Computed values

Li2MnBr4 (Cmmm, orthorhombic), Cd_Li, site fraction 1/8 by DFT (r2SCAN) (remark: doubtful) -> ΔE_sub 3.3 eV
(1 0 0) IrSbAs surface (P21/c, monoclinic), 11.6 Å slab by HSEsol -> calculated energy band gap 0.2 eV [measured: bulk IrSbAs (phase not stated): band gap = 0.4 eV (ceramic, thermal gap, approximate, from data up to 800 K, resistivity vs temperature)]
RuIr6Ga (P4/mmm, tetragonal) by hybrid DFT (HSE06) -> mean density of states in a window of roughly ±0.4 eV centred on E_F 0.438 states/eV per atom
Sc3PdO (Cmcm) by hybrid DFT (HSE06) -> calculated energy band gap 0.0 eV
AlPS4 (C2/m, monoclinic), atomically thin sheet, N = 3 layers by HSE06+D3 -> mean distance to the closest neighbouring atom 2.087 Å, vertical distance between the top and bottom atoms 16.37 Å, mean interlayer d-spacing 6.354 Å
CdZn3Se4 (Cm, monoclinic), Al_Zn (site 1 of 3), site fraction 1/12 by hybrid DFT (HSE06) -> calculated maximum bandgap in the neighbourhood of the Fermi energy 1.903 eV, calculated HOMO-LUMO energy gap ΔE_HL 0.000 eV [measured: CdZn3Se4 (alloy, F-43m): band gap = 2.46 eV (film, 15 K, photoluminescence)]
(11-20) YAgAl surface (P-6m2, hexagonal), 9.1 Å slab by HSE12s (remark: doubtful: it includes the strain energy of another functional's geometry) -> γ_surf 1.4 J m⁻²
monoclinic AlNbO4, Hf_Al, x_Hf = 25% by r²SCAN+rVV10 (remark: doubtful: the result may have an error that comes from the set-up or the analysis) -> maximum site-projected spin moment 0.348 μ_B
NbP2 (C2/m, monoclinic) by DFT (r2SCAN) -> lattice parameter along the a axis 8.866 Å, b-axis lattice constant 3.292 Å, c-axis lattice parameter 7.548 Å, volumetric mass density 5.342 g/cm^3, mean distance to the closest neighbouring atom 2.458 Å, angle between the a and c axes of the conventional cell 119.1 ° [measured: density = 5.392 g/cm³ (X-ray)]
(0 1 0) Rh3GeBi2 surface (Cmc21, orthorhombic), 10.1 Å slab by r²SCAN+D3(BJ) -> electron work function 4.6 eV
Hf6PdIn2 (P-62m), neutral Hf interstitial, 27-atom cell, from the pure elements by PET-OMAD-S (machine-learned potential) -> defect formation energy 4.0 eV
Sr4FeSbO8 (Cmmm, orthorhombic) by PBEsol+DMFT (remark: not the ground state) -> max. long-lived d moment (PM state) 4.683 μ_B, highest instantaneous on-site magnetic moment of the d electrons 4.713 μ_B
C40 WSi2, Tl_Si, site fraction 1/18 by DFT (LDA) (remark: doubtful: it includes the strain energy of another functional's geometry) -> ΔE_sub 3.3 eV
L12 VPt3, Lu_V, site fraction 1/8 by hybrid DFT (HSE06) (remark: doubtful) -> net spin magnetic moment per cell 7.818 μ_B
CrPd12Sn3 (P4/mmm), In substituting for Sn (site 1 of 2), 1 in 6 by DFT (PBEsol) -> ΔE_sub 0.3 eV
rocksaline MgWN2 by DFT (r2SCAN) -> lattice parameter along the a axis 2.913 Å, c-axis lattice parameter 10.56 Å, volumetric mass density 10.10 g/cm^3, mean distance to the closest neighbouring atom 2.133 Å, mean separation ⟨d⟩ between magnesium and its 6 closest neighbors 2.149 Å [measured: a = 2.911, c = 10.586 Å (laboratory powder XRD)]